DFT results

According to SevenNet-0 (machine-learned potential), a neutral tungsten vacancy (site 4 of 4) in W4Ge3Si5 (space group Pm, no. 6) (24-atom cell, from the pure elements) has a defect formation enthalpy ΔH_f of 1.23 eV.
At the DFT (LDA) level, a substitutional gallium impurity at the silicon site (site 6 of 7) in NbSi7C8 (space group P3m1, no. 156) (14.3% Ga) (remark: doubtful) shows a cell parameter along the c axis of 20.82 Å, an average bond length at the dopant site (4 nearest neighbors) of 1.988 Å and a volume change per atom of 2.896 %.
According to DFT (r2SCAN), La2YScO6 (space group Cm) (remark: doubtful: the cell and its end members may not have kept one structure) has a formation energy referenced to the C2/m phases of LaYO3 and LaScO3 of 39.98 meV/atom.
At the DFT (PBEsol) level, Pd2BaAs2 (space group P2/m, no. 10) shows a DOS near E_F (about ±0.4 eV) of 0.443 states/eV per atom.
According to DFT (LDA), the (100) surface of Cd3Hg2Se5 (space group I-4m2) (4.3 Å film) (remark: doubtful: it includes the strain energy of another functional's geometry) has a γ_surf of 0.37 J/m^2.
At the DFT (PBE) level, a substitutional bismuth impurity at the tin site (4-fold site) in spinel tritin tetranitride (space group Fd-3m, no. 227) (1 in 12) shows a calculated energy gap between occupied and unoccupied states of 0.000 eV.
At the DFT (PBE) level, a neutral Al vacancy in Nb6AlSb (space group Pm-3) (32-atom cell) shows a mean outward relaxation of the nearest neighbours around the defect of 0.031 Å and a maximum change in position of a host atom of 0.031 Å.
At the DFT (r2SCAN) level, GaBAl10N12 (space group P1) (remark: doubtful: it includes the strain energy of another functional's geometry) shows a formation energy referenced to the Cm phases of GaAl5N6 and BAl5N6 of 13.63 meV/atom.
According to LAK, Ga2AlInO6 (space group R3) has an electron effective mass of 0.29 m₀.
When ZnS (P63mc) is measured, the band gap is 3.91 eV (2H, 2 K, gap at Gamma). At the hybrid DFT (HSE06) level, wurtzite zinc monosulfide shows a calculated smallest direct gap of 3.550 eV.
According to PET-OMat-S (machine-learned potential), a substitutional niobium impurity at the titanium site in anatase (titanium(IV) oxide) (1 in 10) has a substitution energy of 1.58 eV.
At the PET-OMAD-S (machine-learned potential) level, Al3Ru4Ge (space group Im-3m, no. 229) shows a v_t (polycrystal) of 3.437 km/s and a Θ_D (elastic) of 483.8 K.
According to DFT (r2SCAN), a free-standing 2D crystal of AlInSe2 has a highest zone-center phonon frequency of the computed cell of 397.2 1/cm.
According to DFT (LDA), the HgMnSeTe(11-20) surface (space group P3m1, no. 156) (6.6 Å film) (remark: not the ground state) has an ionisation energy of 4.94 eV.
At the DFT (LDA) level, Be2SiGeAs4 (space group I-4, no. 82) shows a calculated largest gap near E_F of 0.489 eV and a calculated energy gap between occupied and unoccupied states of 0.489 eV.
According to DFT (PBE), a neutral As-on-Nb antisite (site 2 of 2) in NbMoAs2 (space group P-3m1) (32-atom cell, from the pure elements) (remark: doubtful: it includes the strain energy of another functional's geometry) has a defect formation enthalpy ΔH_f of 3.69 eV.
According to PBE+U, the TiZrSr2O6(100) surface (space group I4/m, no. 87) (5.6 Å film) has a calculated VBM–CBM gap of 3.90 eV.
At the DFT (PBEsol) level, Fe6LiGe4 (space group R-3m, no. 166) shows a DOS near E_F (about ±0.4 eV) of 0.756 states/eV per atom, a spin polarization near the Fermi level of -51.03 % and a maximum site-projected spin moment of 1.601 Bohr magnetons.
At the DFT (PBEsol) level, Nb2AsP (space group Pc, no. 7) (remark: doubtful: it includes the strain energy of another functional's geometry) shows a ΔE_f of -0.89 eV per atom.
According to DFT (r2SCAN), the BeLiP(100) surface (space group P4/nmm, no. 129) (9.0 Å film) has an EA of 2.95 eV.
At the DFT (PBEsol) level, the SiGe(100) surface (space group Imm2, no. 44) (5.9 Å film, hydrogen-capped) shows a film thickness t between the outermost non-hydrogen atom centers of 3.904 Å and a shortest distance between non-H atoms of 2.342 Å.
At the DFT (r2SCAN) level, a neutral silicon-on-cobalt antisite defect in fluorite-type cobalt disilicide (space group Fm-3m, no. 225) (24-atom cell) shows a DOS near E_F (about ±0.4 eV) of 0.220 states/eV per atom.
At the DFT (PBE) level, PbSnZr2Ba4O12 (space group I4/mmm, no. 139) (remark: doubtful: it includes the strain energy of another functional's geometry) shows a formation energy referenced to the P4/mmm phases of Ba2ZrSnO6 and Ba2ZrPbO6 of -1.897 meV/atom.
According to DFT (PBEsol), Sn2Ru (space group I4/mcm, no. 140) has a DOS near E_F (about ±0.4 eV) of 0.634 states/eV per atom.
According to PET-OMat-S (machine-learned potential), a neutral silicon vacancy (site 3 of 4) in GeSi4C4Sn (space group P3m1, no. 156) (30-atom cell, from the pure elements) has a defect formation enthalpy ΔH_f of 4.56 eV.
As measured, MnLaSi (P4/nmm) has an ordered moment of 3.27 μB (powder, for Mn, 1.4 K, neutron diffraction). At the DFT (PBE) level, MnLaSi (space group P4/nmm, no. 129) shows a DOS near E_F (about ±0.4 eV) of 0.819 states/eV per atom, a spin polarization near the Fermi level of -46.34 % and a maximum site-projected spin moment of 1.965 Bohr magnetons.
Experimentally, SnTe (Fm-3m) has a volume of 31.45 Å³/atom (diffraction). According to MACE-MPA-0 (machine-learned potential), cubic stannous telluride has an atomic volume of 32.7 Å3/atom.
According to DFT (PBE), S substituting for N (next to 3 Al and 1 In) in ScIn3Al2N6 (space group P3m1) (1 in 24) has a lattice parameter a of 3.447 Å, a cell parameter along the c axis of 16.70 Å, an average bond length at the dopant site (4 nearest neighbors) of 2.417 Å and a volume change per atom of 2.796 %.
At the r²SCAN+D3(BJ) level, MoWS4 (space group P-3m1, no. 164) shows a lattice parameter a of 3.168 Å and a cell parameter along the c axis of 24.76 Å.
At the MACE-MPA-0 (machine-learned potential) level, the Bi2Sb2Te5Se(010) surface (space group Cm, no. 8) (4.3 Å film) shows a γ_surf of 0.21 J/m^2.
According to SCAN, a neutral gallium vacancy in AlGaBAs3 (space group P3m1, no. 156) (24-atom cell, from the pure elements) (remark: doubtful: it includes the strain energy of another functional's geometry) has a defect formation enthalpy ΔH_f of 2.96 eV.
According to DFT (PBEsol), the Ni2CoSi6(100) surface (space group I4/mmm, no. 139) (7.6 Å film) has a DOS near E_F (about ±0.2 eV) of 0.271 states/eV per atom.